Computed values

We ran HSE06 hybrid DFT on monoclinic Cd4Hg2S3TeSe2 (space group Cm, #8) (-1.2% biaxial strain parallel to (001)) and found that its theoretical lowest direct band-gap energy E_dir is 0.684 eV.
We ran HSE06 hybrid DFT on tetragonal PbCaF4 (space group I41/amd, #141) and found that its theoretical lowest direct band-gap energy E_dir is 6.312 eV.
When cubic Mg4SiGeO8 (space group F-43m, #216) is calculated with MS1, the theoretical lowest direct band-gap energy E_dir is 4.571 eV.
When orthorhombic CBrN (space group Pmmn, #59) (at a pressure of 8 GPa) is calculated with PBEsol+D3(BJ), the theoretical lowest direct band-gap energy E_dir is 4.289 eV.
We ran HSE06 hybrid DFT on rhombohedral Hg2Mg3S2Te3 (space group R3m, #160) and found that its theoretical lowest direct band-gap energy E_dir is 0.438 eV.
When rhombohedral CaAl2B2O7 (space group R32, #155) (at a pressure of 2 GPa) is calculated with HISS, the theoretical lowest direct band-gap energy E_dir is 7.559 eV.
We ran HSE06+D3(BJ) on monoclinic HfSnPtSe6 (space group Cm, #8) and found that its theoretical lowest direct band-gap energy E_dir is 1.384 eV.
We ran DFT-LDA on monoclinic Ca4Cd2SbAsBi2 (space group Cm, #8) and found that its theoretical lowest direct band-gap energy E_dir is 0.187 eV.
When monoclinic BeZn3S2Se2 (space group Pm, #6) is calculated with HSE06 hybrid DFT, the theoretical lowest direct band-gap energy E_dir is 2.905 eV.
When hexagonal RbAgS (space group P-6m2, #187) is calculated with r2SCANh, the theoretical lowest direct band-gap energy E_dir is 1.341 eV.
When SrZrO3 (space group Pnma) is calculated with HSE06 hybrid DFT, the theoretical lowest direct band-gap energy E_dir is 5.361 eV.
When tetragonal Ti2Ir2BiSb (space group P-4m2, #115) is calculated with DFT-LDA, the theoretical lowest direct band-gap energy E_dir is 0.782 eV.
When tetragonal Li2GaBS4 (space group I-4, #82) is calculated with HSE06 hybrid DFT, the theoretical lowest direct band-gap energy E_dir is 4.036 eV.
We ran DFT-LDA on orthorhombic Ca3SnSe4 (space group Cmmm, #65) and found that its theoretical lowest direct band-gap energy E_dir is 1.765 eV.
We ran HSE06 hybrid DFT on orthorhombic TiSnGe2O8 (space group Imm2, #44) and found that its theoretical lowest direct band-gap energy E_dir is 3.489 eV.
In experiments on MgZnO2 (alloy, P63mc), the band gap is 4.5 eV (film). When hexagonal MgZnO2 (space group P-6m2, #187) (uniaxially strained by +0.8% along [1-100]) is calculated with r2SCAN meta-GGA, the theoretical lowest direct band-gap energy E_dir is 2.525 eV.
When B2NSb (space group I-42d) is calculated with DSH, the theoretical lowest direct band-gap energy E_dir is 2.514 eV.
When tetragonal Cs4Li4PoTe3 (space group I4mm, #107) is calculated with rMGGAC, the theoretical lowest direct band-gap energy E_dir is 3.033 eV.
We ran RS-DDH on O1-NiO2 (space group P-3m1, #164) and found that its theoretical lowest direct band-gap energy E_dir is 2.543 eV.
We ran rev-vdW-DF2 on hexagonal TiS2 (space group P63mc, #186) (+0.8% biaxial strain parallel to (0001)) (remark: doubtful: the gap is so narrow that the bands may be crossed or inverted) and found that its theoretical lowest direct band-gap energy E_dir is 0.400 eV.
When tetragonal Li2InI3 (space group P-4m2, #115) (at a pressure of 4 GPa) is calculated with DFT (PBEsol), the theoretical lowest direct band-gap energy E_dir is 2.749 eV.
We ran RS-DDH on tetragonal MgSc2SnN4 (space group I-42m, #121) and found that its theoretical lowest direct band-gap energy E_dir is 3.878 eV.
When tetragonal RbKLi2Se2 (space group P4mm, #99) is calculated with WC, the theoretical lowest direct band-gap energy E_dir is 2.474 eV.
When tetragonal Cs2TeCl4I2 (space group I4/mmm, #139) (at a pressure of 1.5 GPa) is calculated with TM, the theoretical lowest direct band-gap energy E_dir is 1.854 eV.
When rhombohedral Ca2CdSeO6 (space group R3, #146) (fixed Ca2CdTeO6 cell) is calculated with HSE06 hybrid DFT, the theoretical lowest direct band-gap energy E_dir is 2.876 eV.
When cubic Ba2ZrTiO6 (space group Fm-3m, #225) is calculated with HSE06 hybrid DFT, the theoretical lowest direct band-gap energy E_dir is 3.871 eV.
We ran PBE0 on trigonal ZrSSe (space group P3m1, #156) and found that its theoretical lowest direct band-gap energy E_dir is 2.740 eV.
When orthorhombic SiS2 (space group Pna21, #33) (-0.75% biaxial strain parallel to (001)) is calculated with HSE06 hybrid DFT, the theoretical lowest direct band-gap energy E_dir is 4.338 eV, the energy relative to the unstrained structure is 0.539 meV/atom and the mean in-plane stress (negative in compression) is -0.523 GPa.
We ran HSE06 hybrid DFT on Sr2ScNbO6 (space group Fm-3m) (on the lattice of Sr2AlNbO6) and found that its theoretical lowest direct band-gap energy E_dir is 4.513 eV.
We ran HSE06 hybrid DFT on ScAlN2 (space group P3m1) (-0.75% uniaxial strain along [11-20]) and found that its theoretical lowest direct band-gap energy E_dir is 4.402 eV.
We ran r2SCAN50+SOC on trigonal CsCdTlCl6 (space group P312, #149) (-1.5% biaxial strain parallel to (0001)) and found that its theoretical lowest direct band-gap energy E_dir is 6.555 eV.
When triclinic CuAgZnSiSTe3 (space group P1, #1) (-1.6% biaxial strain parallel to (001)) is calculated with r2SCAN+rVV10, the theoretical lowest direct band-gap energy E_dir is 0.649 eV.